Computed values

Calculations on Ni₂ZrP₂ [I4/mmm] (biaxial ε∥ = +0.5%, (100) plane) with PBEsol yield an atomic volume of 12.8 Å3/atom.
With r2SCAN, we obtain for FeSr₂O₂F₂ [I4/mmm] (-3.6% [110] uniaxial strain) (remark: without LO-TO splitting) a maximum zone-center phonon frequency (no LO-TO splitting) of 542 1/cm.
In the lab, unstrained BeSe (zincblende, F-43m) shows a smallest direct gap of 5.5 eV (direct gap at zone centre). With PBEsol, we obtain for zincblende BeSe (biaxial ε∥ = -1.6%, (110) plane) a calculated smallest direct gap of 4.298 eV.
Calculations on Al₂CaSe₄ [I-4] with r2SCAN yield an atomic volume of 26.7 Å3/atom.
With RPA@r²SCAN, we obtain for ZrLaSbO₆ [P312] an E_form of -2.88 eV per atom.
With r2SCAN, we obtain for GaZnZr₂ [P4/mmm] a ρ of 7.144 g/cm^3, an average distance from each atom to its closest neighbor of 2.928 Å, an a-axis length of 3.053 Å, a length of lattice vector c of 7.918 Å and a mean bond length between the Ga site and its 12 nearest neighbours of 2.972 Å.
With HSE06, we obtain for Ba2CdWO6 [I4/m] (at 6 GPa) a change in cell volume of -4.072 %.
Calculations on InAg₂Au₃ [P-6m2] with r2SCAN yield a density of states N(E) averaged over approximately EF ± 0.2 eV of 0.265 states/eV per atom.
Calculations on CsIF2 [P63/mmc] with PBEsol+D3(BJ) yield an electron effective mass m* of 0.89 m_0.
When unstrained Ru2SrO6 (layered hexagonal, Ru honeycomb, P-31m) is measured, the highest zone-centre phonon is 632.5 cm⁻¹ (powder, 300 K, polarized Raman). Calculations on Ru₂SrO₆ [P-31m] (biaxial ε∥ = -1.5%, (0001) plane) with LDA (remark: without LO-TO splitting) yield a maximum zone-center phonon frequency (no LO-TO splitting) of 662 1/cm.
With SevenNet-l3i5 (machine-learned potential), we obtain for ZnMgSe₂ [R-3m] an atomic volume of 20.2 Å3/atom.
With HSE06, we obtain for Pd₇Y [Fm-3m] a density of states N(E) averaged over approximately EF ± 0.2 eV of 0.664 states/eV per atom, a G_VRH of 35.44 GPa, a modulus of elasticity (Hill average) of 98.41 GPa, a C11 of 161.3 GPa, a C12 of 139.8 GPa and a C44 of 74.11 GPa.
With r2SCAN, we obtain for Al₂GaScN₄ [Pm] an E_form of -1.43 eV per atom.
In experiments on unstrained NiS2 (Pa-3), the highest zone-centre phonon is 490 cm⁻¹ (Raman). With rVV10, we obtain for NiS₂ [P-3m1] (using the NiSe₂ cell parameters) (remark: without LO-TO splitting) a maximum zone-center phonon frequency (no LO-TO splitting) of 294 1/cm.
With PET-OMat-S (machine-learned potential), we obtain for Pd5Sn [C2/m] (+1.5% biaxial strain in the (010) plane) a lowest zone-center optical phonon frequency (negative if imaginary) of 95.83 1/cm.
With PBEsol, we obtain for CrHf₂N [P6₃/mmc] (remark: not the ground state) a density of states N(E) averaged over approximately EF ± 0.2 eV of 0.595 states/eV per atom, a DOS spin polarization near EF of -9.36 %, a G_VRH of 93.48 GPa, a modulus of elasticity (Hill average) of 233.9 GPa, a C11 of 313.6 GPa and a C12 of 109.6 GPa.
Calculations on VHf₃N₄ [P-6m2] with HSE12s yield a calculated electronic band gap of 0.00 eV.
With BEEF-vdW, we obtain for Al₂Pd₃Y [P6/mmm] an atomic volume of 18.0 Å3/atom.
Calculations on Sn₂PbCd₃Se₄Te₂ [C2] with r²SCAN+SOC (remark: doubtful: it includes the strain energy of another functional's geometry) yield an E_form of -0.46 eV per atom.
With PBEsol, we obtain for Bi₂Li₅K [P3m1] a G_VRH of 12.52 GPa, a modulus of elasticity (Hill average) of 30.49 GPa, a C11 of 52.17 GPa, a C12 of 12.01 GPa, a C13 of 4.53 GPa and a C33 of 26.48 GPa.
Calculations on AlB₃N₄ [P-4m2] with PET-OMat-S (machine-learned potential) (remark: without LO-TO splitting) yield a maximum zone-center phonon frequency (no LO-TO splitting) of 1138 1/cm.
Calculations on Hg₃NBr₃ [Pm] with SOGGA (remark: without LO-TO splitting) yield a maximum zone-center phonon frequency (no LO-TO splitting) of 535 1/cm.
With r²SCAN+D3(BJ), we obtain for O1-NiO2 [P-3m1] (+0.75% uniaxial strain along [1-100]) (remark: without LO-TO splitting) a maximum zone-center phonon frequency (no LO-TO splitting) of 676 1/cm.
With PBEsol, we obtain for PbBa₄O₅ [I4] a C33 of 123.4 GPa, a C44 of 34.00 GPa, an isotropic Poisson ratio (VRH) of 0.272, a polycrystalline longitudinal elastic wave velocity vl of 4.296 km s⁻¹, a vt (polycrystal) of 2.405 km s⁻¹ and an elastic-constant Debye temperature TD of 288.9 K.